First-principles data

Na3H6TaO7 (space group R3), +2.4% biaxial strain in the (0001) plane by PBE -> volume per atom 10.7 Å^3/atom
A15 V3Ge by PET-OMat-S (machine-learned potential) -> volume per atom 13.5 Å^3/atom [experiment: volume 13.69 Å³/atom (diffraction)]
magnesium germanium phosphide (space group Pna21) by PET-OMat-S+D3(BJ) (machine-learned potential) -> volume per atom 21.8 Å^3/atom
CoSe (space group P63/mmc) by PET-OMat-S (machine-learned potential) -> volume per atom 14.7 Å^3/atom [experiment: volume 15.12 Å³/atom (diffraction)]
Al2O3 (space group R3m), +0.75% biaxial strain in the (0001) plane by PBEsol -> volume per atom 9.2 Å^3/atom [experiment: unstrained Al2O3 (R-3c): volume 8.50 Å³/atom (diffraction)]
ScZnInO4 (space group R3m), +0.75% biaxial strain in the (11-20) plane by r2SCAN -> volume per atom 12.8 Å^3/atom
NbTaAl2O8 (space group Pnc2) by MACE-MPA-0 (machine-learned potential) -> volume per atom 10.4 Å^3/atom
silver orthoborate (space group R-3c), -0.75% biaxial strain parallel to (0001) by PET-OMAD-S (machine-learned potential) (remark: doubtful: it relaxed to a cell whose proportions differ from the given one's by over 8%) -> volume per atom 13.2 Å^3/atom [experiment: unstrained Ag3BO3 (R-3c): volume 13.59 Å³/atom (diffraction)]